Formula; Space group; Case; Theory; Volume [Å³ per atom]; observed
ordered HgSe0.25S0.75; P-43m; -; GGA-PBE; 28; -
La2Se3; P-3m1; -; PET-OMAD-S (machine-learned potential); 29; -
ordered YSe0.25S0.75; Pm-3m; -; PET-OMAD-S (machine-learned potential); 21; -
L12 Cu3Pd; -; -; PET-OMAD-S (machine-learned potential); 12; volume 12.56 Å³/atom (diffraction)
SiC; P-6m2; -; DFT-LDA; 9; SiC (R3m): volume 10.33 Å³/atom (diffraction)
CsCl-type RuHf; -; -; r2SCAN meta-GGA; 17; volume 16.77 Å³/atom (diffraction)
antifluorite Li2S; Fm-3m; -2.4% biaxial strain parallel to (111); SevenNet-0 (machine-learned potential); 15; unstrained Li2S (Fm-3m): volume 15.62 Å³/atom (diffraction)
fluorite-type SrF2; -; -; r²SCAN+rVV10; 16; volume 15.54 Å³/atom (diffraction)
ZrN; P63/mmc; -; GGA-PBEsol; 12; ZrN (Fm-3m): volume 11.99 Å³/atom (diffraction)
zinc-blende HgTe; -; under 8 GPa; GGA-PBEsol; 30; HgTe (F-43m) at ambient pressure: volume 33.50 Å³/atom (diffraction)
AlGa2P2As; Cm; -; vdW-DF; 23; -
Pd5Ca; P6/mmm; -; GGA-PBEsol; 17; volume 16.15 Å³/atom (diffraction)
Li8Te3S; Pm-3m; -; GGA-PBEsol; 20; -
cubic ReO3; -; -; SevenNet-0 (machine-learned potential); 14; volume 13.02 Å³/atom (diffraction)
Ni2YB2C; I4/mmm; -1% biaxial strain parallel to (001); GGA-PBE; 11; -
CuAu-ordered In0.5Ga0.5Sb; -; -; PET-OMAD-S (machine-learned potential); 32; -
Na; P63/mmc; -; PET-OMAD-S (machine-learned potential); 36; volume 37.81 Å³/atom (5 K, diffraction)
ordered Sc0.5In0.5N; R3m; -; MACE-MPA-0+D3(BJ) (machine-learned potential); 15; -
Hg2ZnS3; P3m1; -; GGA-PBEsol; 23; -
ScB2C2; P4/mbm; -; GGA-PBEsol; 9; -
AlGa2P3; I-4m2; -; GGA-PBEsol; 20; -
SrSi; Cmcm; -; DFT-LDA; 26; volume 27.64 Å³/atom (diffraction)
Ga2AgTi; P-6m2; -; GGA-PBEsol; 16; -
CdGeO3 ilmenite; R-3; -; PET-OMAD-S (machine-learned potential); 11; CdGeO3 (C2/c): volume 12.98 Å³/atom (diffraction)
Ca2SO; P4/mmm; -; GGA-PBEsol; 18; -
epsilon-Ti2N; P42/mnm; +0.8% uniaxial strain along [110]; CHGNet 0.3.0 (machine-learned potential); 12; unstrained Ti2N (P42/mnm): volume 12.37 Å³/atom (diffraction)
NbW2; P-3m1; -; r2SCAN meta-GGA; 16; -
ordered Zn0.25Cd0.75S; P-43m; -; PET-OMAD-S (machine-learned potential); 23; -
B1 MgO; -; under 12 GPa; GGA-PBEsol; 9; MgO (Fm-3m) at ambient pressure: volume 9.44 Å³/atom (diffraction)
B3 BeSe; -; +1.5% uniaxial deformation along [111]; GGA-PBEsol; 17; -
VTaN2; P-6m2; -; r2SCAN meta-GGA; 10; -
Nb2CAs MAX phase; -; -; GGA-PBEsol; 14; -